{"formula": "PdPt4", "sg": "C2/m, No. 12", "case": "uniaxial ε_[010] = +1%, ε⊥ = 0", "xc": "DFT (PBEsol)", "electronic DOS in a window of about ±0.2 eV centered on the Fermi energy [states/eV per atom]": 1.854, "E_strained − E_unstrained [meV/atom]": 1.719, "uniaxial tensile stress (negative in compression) [GPa]": 3.459}
{"formula": "Y4Ni2ZnGa", "sg": "R-3m", "xc": "PET-OMat-S (machine-learned potential)", "remark": "without LO-TO splitting", "top zone-centre optical mode [cm-1]": 174}
{"formula": "ordered W1.5Mo1.5Ni", "sg": "P4mm, No. 99", "xc": "DFT (LDA)", "remark": "doubtful: it includes the strain energy of another functional's geometry", "enthalpy of formation [eV atom⁻¹]": 0.13}
{"formula": "AlPd6Ta", "sg": "P4/mmm, No. 123", "case": "+1% strain applied along the [001] axis", "xc": "revTPSS", "electronic DOS in a window of about ±0.2 eV centered on the Fermi energy [states/eV per atom]": 0.130}
{"formula": "AlCoLiNb", "sg": "F-43m, No. 216", "case": "-1.6% strain applied along the [110] axis", "xc": "DFT (PBEsol)", "theoretical band gap [eV]": 0.45}
{"formula": "C22H12S2", "sg": "P21", "xc": "r²SCAN+D4", "atomic volume [Å^3/atom]": 10.4, "observed": "volume 10.66 Å³/atom (293 K, diffraction)"}
{"formula": "BiCaLi", "sg": "P63/mmc, No. 194", "xc": "AM05", "atomic volume [Å^3/atom]": 25.5}
{"formula": "ordered TiS0.5Te0.75Se0.75", "sg": "Pm, No. 6", "case": "lattice fixed to that of W4S2Te3Se3", "xc": "rVV10", "electronic DOS in a window of about ±0.4 eV centered on the Fermi energy [states/eV per atom]": 0.794}
{"formula": "BiFe2O6Sc", "sg": "R3, No. 146", "case": "FM state", "xc": "r²SCAN+rVV10", "highest spin magnetic moment among all atomic sites [μ_B]": 3.881}
{"formula": "Ba3FeO9Ta2", "sg": "P-3m1, No. 164", "case": "biaxially strained by +3% in the (0001) plane", "xc": "hybrid DFT (HSE06)", "net magnetic moment μ [μB per atom]": 0.27}
{"formula": "ordered SrAuP0.5As0.5", "sg": "P-6m2, No. 187", "xc": "WC", "enthalpy of formation [eV atom⁻¹]": -0.94}
{"formula": "InScN2", "sg": "P-3m1", "case": "P-3m1 order with 50% unlike pairs", "xc": "hybrid DFT (HSE06)", "atomic volume [Å^3/atom]": 14.0}
{"formula": "La2O2Y", "sg": "I4/mmm, No. 139", "xc": "HSEsol+SOC", "atomic volume [Å^3/atom]": 28.6}
{"formula": "Pt8Zr", "sg": "I4/mmm, No. 139", "xc": "MACE-MPA-0 (machine-learned potential)", "isotropic shear modulus μ (Hill approximation) [GPa]": 74.17, "E_VRH [GPa]": 201.7, "elastic stiffness c11 [GPa]": 350.2, "elastic stiffness c12 [GPa]": 167.9, "elastic stiffness c13 [GPa]": 204.7, "elastic stiffness c33 [GPa]": 305.8}
{"formula": "CoNiSi2Ti2", "sg": "R3m, No. 160", "xc": "DFT (r2SCAN)", "electronic DOS in a window of about ±0.2 eV centered on the Fermi energy [states/eV per atom]": 0.606, "isotropic shear modulus μ (Hill approximation) [GPa]": 49.32, "E_VRH [GPa]": 133.7, "elastic stiffness c11 [GPa]": 231.8, "elastic stiffness c12 [GPa]": 115.5, "elastic stiffness c13 [GPa]": 120.5}
{"formula": "NaO4Se", "sg": "P-1, No. 2", "xc": "DFT (PBEsol)", "Debye temperature ΘD from the average sound velocity [K]": 284.7}
{"formula": "AgCdCsS2", "sg": "P2/c, No. 13", "xc": "DFT (LDA)", "theoretical min. direct gap [eV]": 1.955, "observed": "AgCdCsS2 (alloy, I4/mmm): band gap 2.42 eV (diffuse reflectance)"}
{"formula": "LiNbO3-type GeO3Zn", "xc": "PBE0", "threshold energy for strong absorption (10 per micrometer) [eV]": 5.561, "optical reflectance for 589 nm light [%]": 9.844, "real part of the complex refractive index at 589 nm": 1.914, "imaginary refractive index (589 nm)": 0.000, "real part of the complex refractive index at 193 nm": 2.166, "imaginary refractive index (193 nm)": 0.264}
{"formula": "Cr3AlN2", "sg": "P63/mmc", "xc": "DFT (LDA)", "remark": "doubtful: it includes the strain energy of another functional's geometry", "enthalpy of formation [eV atom⁻¹]": -0.49}
{"formula": "Cd2MgTe3", "sg": "C2, No. 5", "xc": "TASK", "directionally averaged hole effective mass (harmonic mean) [mₑ]": 0.426}
{"formula": "Co2Ni5Sn", "sg": "I4/mmm, No. 139", "xc": "DFT (PBEsol)", "electronic DOS in a window of about ±0.2 eV centered on the Fermi energy [states/eV per atom]": 1.016, "spin polarisation in the vicinity of the Fermi level [%]": -50.95, "highest spin magnetic moment among all atomic sites [μ_B]": 1.717}
{"formula": "Cs2K2Se4Zr", "sg": "C222, No. 21", "xc": "GAM", "enthalpy of formation [eV atom⁻¹]": -1.04}
{"formula": "InTe", "sg": "Pm-3m, No. 221", "case": "at 3 gigapascals", "xc": "DFT (r2SCAN)", "electronic DOS in a window of about ±0.2 eV centered on the Fermi energy [states/eV per atom]": 0.563, "avg. Fermi velocity vF [10⁵ m/s]": 7.687}
{"formula": "LaLi5", "sg": "F-43m, No. 216", "xc": "DFT (PBEsol)", "bulk modulus K [GPa]": 18}